Calculated properties

Calculations on chalcopyrite lithium gallium telluride (I-42d) (r2SCAN+rVV10 optimized structure) with DD-RSH-CAM with spin-orbit coupling yield a computed band gap of 2.65 eV. In experiments on it, the band gap is 2.31 eV (chalcopyrite). Calculations on Tl2Cd2(SO4)3 (thallium cadmium sulfate) (P2_13) with revPBE+D3 (remark: D3 may have made this false) yield a cell length a of 10.575 Å. Experiment gives it a = 10.421 Å (295 K, diffraction). Calculations on MgO (magnesium oxide) with r2SCAN+D4 yield a frequency of the q = 0 transverse optical mode of 405 1/cm. Experiment gives it a zone-centre TO phonon of 398 cm⁻¹ (rock-salt). With SCAN, we obtain for Ca2MgSi2O7 (P-421m) a heat of formation of -3.25 eV atom⁻¹. Experiment gives it a formation enthalpy of -3865.6 kJ/mol (akermanite, 298 K, calorimetry). Calculations on NaV2O5 (Pmmn) with revPBE yield a heat of formation of -2.25 eV atom⁻¹. With vdW-DF2, we obtain for SrHI3O9 (P2_1/c) a computed minimum vertical gap between the valence and conduction bands of 2.99 eV. With BLYP, we obtain for phenakite-type FLiBe a cell length a of 13.519 Å and a unit-cell parameter c of 9.026 Å. As measured, Li2BeF4 (R-3) has a = 13.19, c = 8.87 Å (H1_3 type). Calculations on B11 AuTi with r2SCAN meta-GGA yield a cell length a of 3.327 Å and a unit-cell parameter c of 6.083 Å. In the lab, it shows a = 3.33 Å (TiCu type (B11), room-temperature phase). Calculations on Na3Si17 (Fd-3m) with r2SCANh yield a volume of 19.8 Å^3/atom. With vdW-DF-cx, we obtain for Nb2Tl4S11 (P-1) a heat of formation of -0.58 eV atom⁻¹. Calculations on InGdBa2Se5 (Cmc2_1) with r2SCAN+D3 yield a cell length a of 4.286 Å, a b-axis lattice constant of 18.866 Å and a unit-cell parameter c of 13.324 Å. Experiment gives it a = 4.269, b = 18.79, c = 13.269 Å (153 K, diffraction, on the paper's own axes). Calculations on In2SrAs2 (P6_3/mmc) with HSE06+D3 yield a computed minimum vertical gap between the valence and conduction bands of 0.47 eV. Calculations on Pb7O4(BO3)Br3 (C2/c) with RPBE (remark: it relaxed far from the starting structure) yield a volume of 25.8 Å^3/atom. In the lab, it shows a volume of 21.17 Å³/atom (293 K, diffraction). Calculations on Hg3Tl2Se4 (C2/c) with DFT-LDA yield a heat of formation of -0.22 eV atom⁻¹. Calculations on rhombohedral vanadium sesquioxide with r2SCAN0 yield a computed minimum vertical gap between the valence and conduction bands of 3.49 eV. Experimentally, V2O3 (C2/c) has a band gap of 0.6 eV (at an unstated temperature). Calculations on TbN (Fm-3m) with optB88-vdW yield a cell length a of 4.934 Å. Measurements on TbN (Fm-3m) find a = 4.933 Å (NaCl type).